Calculated properties

* cristobalite-type BPO4 in I-4: r2SCAN cell volume per atom 10.5 A^3/atom; vs experimental value: volume = 10.38 Å³/atom (diffraction)
* C15 CaAl2 in Fd-3m: PBE cell volume per atom 21.6 A^3/atom; vs experimental value: volume = 21.49 Å³/atom (diffraction)
* ThIn4C4 in I4/m: PET-OMat-S (machine-learned potential) cell volume per atom 16.6 A^3/atom
* NiAs-type MgTe in P6_3/mmc: PET-OMat-S (machine-learned potential) cell volume per atom 26.7 A^3/atom; vs experimental value: MgTe (P63mc): volume = 33.00 Å³/atom (diffraction)